According to r2SCAN+rVV10, perovskite KTaO$_3$ has a cell volume per atom of 12.6 Å3/atom. As measured, KTaO3 (Pm-3m) has a volume of 12.69 Å³/atom (298 K, diffraction).

At the r2SCAN+rVV10 level, Cs2ZrSnTe4 [P2/m] shows a cell volume per atom of 37.6 Å3/atom.

At the PBE level, InSbTe [P3m1] shows a cell volume per atom of 30.3 Å3/atom.

At the optB86b-vdW level, rhombohedral (NO)(PF$_6$) [No. 146] shows a cell volume per atom of 12.0 Å3/atom.